First-principles data

Crystal; Space group; Case; Functional; Remark; Result; experiment
BaGa2Ge2O8; P2_1/c, No. 14; -; PBE0; -; theoretical minimum direct band gap 6.07 eV; -
zircon-type ScPO4; I41/amd; -; HSEsol; -; highest Γ-point phonon frequency including LO-TO splitting 1240 cm⁻¹; -
Li2CdGeS4; Pmn2_1, No. 31; -; r2SCAN0; -; formation energy per atom -1.1 eV per atom; -
alpha-Zn3P2; P42/nmc; -; optB88-vdW; -; "lattice constant a 8.129 angstrom; lattice constant c 11.460 angstrom"; a = 8.1, c = 11.45 Å (tetragonal)
LiFePO4; Pnma, No. 62; after r2SCAN+U structural relaxation; LC-ωPBE; -; theoretical minimum direct band gap 10.18 eV; -
K4Si23 clathrate; -; -; r2SCANh; -; lattice constant a 10.278 angstrom; a = 10.3 Å (diffraction)
KI; Fm-3m; -; rev-vdW-DF2; -; formation energy per atom -1.5 eV per atom; formation enthalpy = -327.9 kJ/mol (298 K)
perovskite TbScO3; -; -; MS2; -; cell volume per atom 12 A^3/atom; volume = 12.39 Å³/atom (diffraction)
zircon DyVO4; -; -; HSE06+D3; -; bulk modulus B 152 GPa; bulk modulus = 118 GPa (powder, high-pressure X-ray diffraction in boron nitride)
TmPO4; I41/amd; -; BLYP; 4f levels left out; theoretical electronic band gap 5.9 eV; -
ZnSeO3; Pbca, No. 61; -; HSEsol; -; "lattice constant a 6.155 angstrom; b-axis lattice constant 11.877 angstrom; lattice constant c 7.250 angstrom"; a = 6.225, b = 11.976, c = 7.188 Å (diffraction, on the paper's own axes)
InF3 (indium fluoride); R-3c, No. 167; -; SCAN; -; formation energy per atom -2.8 eV per atom; formation enthalpy = -1189 kJ/mol
β-Na2S2; P6_3/mmc, No. 194; -; vdW-DF3-opt2; -; "lattice constant a 4.444 angstrom; lattice constant c 10.134 angstrom"; a = 4.494, c = 10.228 Å (β, Li2O2 type, X-ray diffraction)
A15 Zr3Au; -; -; PBE+D3; -; cell volume per atom 20 A^3/atom; volume = 20.64 Å³/atom (diffraction)
jamesonite (Pb4FeSb6S14); -; -; GGA-PBEsol; -; net magnetic moment μ 0.0 Bohr magnetons per atom; -
rocksalt LiBr; Fm-3m, No. 225; -; PBE+D3; -; "highest Γ-point phonon frequency including LO-TO splitting 344 cm⁻¹; longitudinal optical phonon frequency at the Γ point 344 cm⁻¹"; zone-centre LO phonon = 325 cm⁻¹ (NaCl type, infrared reflectivity oscillator fit)
Tl6SI4; P4/mnc, No. 128; -; r2SCAN+rVV10; -; formation energy per atom -0.7 eV per atom; formation enthalpy = -595 kJ/mol, or -0.561 eV per atom (at 298 K, by electromotive force measurements)
Cd4P2I3; Pbca, No. 61; -; HSE06+D3; -; theoretical electronic band gap 2.5 eV; -
Fe3P; I-4; -; BLYP; -; Fe spin moment 2.27 μ_B; ordered moment = 2.12 μB (Fe3P type, for Fe, Fe(I) site, neutron diffraction)
ScCl3 (scandium chloride); R-3, No. 148; -; BEEF-vdW, with its ensemble's spread; -; formation energy per atom -2.3 eV per atom; formation enthalpy = -925.1 kJ/mol (298 K)
BSb; F-43m; -; optB86b-vdW; -; lattice constant a 5.257 angstrom; -
orthorhombic CsPbBr3; Pnma; -; HSEsol; -; theoretical minimum direct band gap 2.49 eV; -
Cr2SiO4; Fddd; -; HSEsol; -; theoretical minimum direct band gap 3.92 eV; -
SrAuSi3; I4mm; -; r2SCANh; -; "lattice constant a 4.404 angstrom; lattice constant c 9.964 angstrom"; a = 4.409, c = 9.947 Å
manganosite (MnO); -; after r2SCAN+U structural relaxation; G0W0@HSE06; -; theoretical minimum direct band gap 4.24 eV; -
Ce3Ga3Ge2O10S3; P-62c, No. 190; -; HSE; -; formation energy per atom -2.3 eV per atom; -
Na2In2GeS6; Cc; -; revPBE; -; "lattice constant a 12.430 angstrom; b-axis lattice constant 8.223 angstrom; lattice constant c 12.724 angstrom; β 107.99 °"; a = 12.165, b = 7.821, c = 12.236 Å (single crystal, 293 K, single-crystal X-ray diffraction, on the paper's own axes)
villiaumite (NaF); -; -; r2SCAN+D3; -; "shear modulus (isotropic average) 37.3 GPa; polycrystalline Young's modulus E 92.0 GPa; Poisson's ratio (polycrystalline average) 0.234; elastic constant C11 130 GPa; elastic constant C12 21.8 GPa; elastic constant C13 21.8 GPa"; shear modulus = 30.7 GPa, Young's modulus = 76 GPa, Poisson's ratio = 0.24, C11 = 97 GPa (295 K), C12 = 24.59 GPa (single crystal, 300 K)
CaCl2-type CaBr2; Pnnm; -; r²SCAN; -; theoretical electronic band gap 5.2 eV; -
cotunnite-type SnCl2; Pnma, No. 62; geometry optimized at the r²SCAN+rVV10 level; QSGW with the vertex; -; theoretical electronic band gap 5.2 eV; band gap = 3.9 eV (300 K, diffuse reflectance)
CdSb-type ZnAs; -; -; OFR2; -; formation energy per atom -0.2 eV per atom; -
Ni2SiO4; Fd-3m, No. 227; -; B3LYP; -; "shear modulus (isotropic average) 105 GPa; polycrystalline Young's modulus E 270 GPa; Poisson's ratio (polycrystalline average) 0.285; elastic constant C11 344 GPa; elastic constant C12 142 GPa; elastic constant C13 142 GPa"; "shear modulus = 106 GPa (spinel, single crystal, 298 K), C11 = 366 GPa (single crystal, 293 K, Brillouin spectroscopy), C12 = 155 GPa (single crystal, 293 K, Brillouin spectroscopy); Ni2SiO4 (olivine, Pnma): Poisson's ratio = 0.29 (single crystal, 298 K, Hill average of single-crystal constants, Brillouin scattering)"